Simulation summary

At the GGA-PBE level, NaAgO (I4/mmm, tetragonal) (-1% uniaxial strain along [001]) shows a lowest optical phonon at the zone centre (negative if imaginary) of 56.22 cm⁻¹, a mean electronic relative permittivity of 4.481 and a long-wavelength refractive index (mean over directions) of 2.117.

According to PBE+D3(BJ), Mo2PSe2 (R-3m) has a volume of 18 Å³/atom.

According to GGA-PBEsol, CuInW2O8 (P2, monoclinic) (+1% uniaxial strain along [001]) has an energy relative to the unstrained cell of 0.543 meV/atom.

At the GGA-PBEsol level, ScGa2Al3N6 (P3m1) shows a hole mass (harmonic mean over directions) of 0.927 m_e.

In experiments on NbOBr3 (phase not stated), the formation enthalpy is -179.3 kcal/mol (298 K). At the r2SCAN+D3(BJ) level, NbOBr3 (C2/m, monoclinic) shows a formation energy of -1.7 eV/atom.

At the rVV10 level, an isolated sheet of TiSnSe2Te2 (remark: doubtful) shows a work function of 5.5 eV.

According to HSE06+D3(BJ), BaCaTi2O6 (P4/mmm, tetragonal) (+1% biaxial strain in the (001) plane) has a theoretical band gap of 3.3 eV.

According to PET-OMat-S (machine-learned potential), NbP (I4_1md, tetragonal) has a volume of 16 Å³/atom.

According to LDA, RbYAl8 (C2/m, monoclinic) (+1.5% biaxial strain in the (010) plane) has a density of states within about 0.2 eV of the Fermi level of 0.290 states/eV per atom, an energy relative to the unstrained cell of 3.445 meV/atom and a mean in-plane stress, positive in tension of 1.708 GPa.

At the r²SCAN level, WSTe (R3m) (+2.25% shear strain between [0001] and [1-100]) shows a theoretical smallest direct gap of 1.755 eV.

At the HSE06@PBE level, an isolated sheet of GeSe shows a theoretical smallest direct gap of 1.247 eV.

At the optB88-vdW level, half-Heusler TiCoSb (-1.2% uniaxial strain along [110]) shows a volume of 17 Å³/atom.

According to PW91, NbMoAl10 (R-3, rhombohedral) (remark: doubtful: it includes the strain energy of another functional's geometry) has a formation energy of -0.2 eV/atom.

According to GGA-PBE, KMnH3 (Pm-3m, cubic) (spins alternating (111) planes) (remark: doubtful: it includes the strain energy of another functional's geometry) has an energy relative to the ferromagnetic start of -81.16 meV per Mn atom.

At the LDA level, HgCdSTe (P3m1) shows a volume of 28 Å³/atom.

In the lab, unstrained HgS (cinnabar, P3121) shows a bulk modulus of 19.4 GPa (powder, compressibility data). At the PET-OMat-S (machine-learned potential) level, β-HgS (F-43m, cubic) (on the lattice of CdS) shows a bulk modulus of 58 GPa.

According to PET-OMat-S (machine-learned potential), CdZn3SO3 (Pm, monoclinic) (-0.75% biaxial strain in the (001) plane) has a volume of 15 Å³/atom.

According to SevenNet-0 (machine-learned potential), TiCrC2 (P4/mmm, tetragonal) has an energy relative to the R-3m order of 54.98 meV/atom.

According to GGA-PBEsol, SnSi2 (Fm-3m) has a formation energy of 0.7 eV/atom.

According to GGA-PBE, Ba4PbSn5O15 (P4/mmm, tetragonal) (on the lattice of Ba4PbTi5O15) has a mean distance to the nearest neighbour of 2.166 Å and a mean distance from the Sn site to its 6 nearest neighbours of 2.003 Å.

At the HSE06@PBE level, Li7TaO6 (R3, rhombohedral) shows a theoretical band gap of 6.5 eV.

At the PET-OMAD-S (machine-learned potential) level, InB3N3Sb (Pmm2) (remark: doubtful: it includes the strain energy of another functional's geometry) shows a formation energy of -0.1 eV/atom.

According to r²SCAN, CaLa2Te4 (I-42d, tetragonal) has a formation energy of -1.9 eV/atom.

At the BLYP level, TiNiAl2 (I4/mmm, tetragonal) (+4.5% uniaxial strain along [001], other dimensions held) shows a density of states within about 0.2 eV of the Fermi level of 0.960 states/eV per atom, a mean Fermi velocity of 2.359 10⁵ m/s, a spin polarisation near the Fermi level of 17.18 % and a largest spin moment on one atom of 0.978 μB.

At the LAK level, HfTi2NbN4 (P2/m, monoclinic) (at 16 GPa) shows a density of states within about 0.2 eV of the Fermi level of 0.375 states/eV per atom.

According to PET-OMAD-S (machine-learned potential), YGa2AlN4 (Pm, monoclinic) has a volume of 13 Å³/atom.

According to GGA-PBEsol, an isolated sheet of AlB3N2P2 (-3% biaxial strain in its plane) has an energy relative to the unstrained cell of 27.10 meV/atom and a mean in-plane stress, positive in tension of -7.266 N/m.

In experiments on NaBH4 (crystalline NaBH4, Fm-3m), the highest zone-centre phonon is 2330 cm⁻¹ (powder, Raman spectroscopy). According to GGA-PBEsol, NaBH4 (P42/nmc) (started as P-421c) (remark: without LO-TO splitting) has a highest zone-center phonon frequency of 2409 cm-1.

At the SevenNet-l3i5 (machine-learned potential) level, IrCoNiSi6 (I4mm, tetragonal) shows a lowest optical phonon at the zone centre (negative if imaginary) of 90.85 cm⁻¹.

At the GGA-PBEsol level, CdZnSi2O6 (R3, rhombohedral) (+3% uniaxial strain along [1-100]) shows a theoretical smallest direct gap of 3.041 eV.

At the PET-OMAD-S (machine-learned potential) level, Ru2PtNi (P3m1, trigonal) (-0.5% biaxial strain in the (0001) plane) shows an energy relative to the unstrained cell of 1.128 meV/atom and a mean in-plane stress, positive in tension of -2.776 GPa.

Experiment gives unstrained Bi2Se3 (R-3m) a hole mass of 0.12 m_e. At the PBE+D3(BJ) level, Bi2Se3 (Pnma) (-1% biaxial strain in the (100) plane) (remark: doubtful) shows a hole mass (harmonic mean over directions) of 0.308 m_e.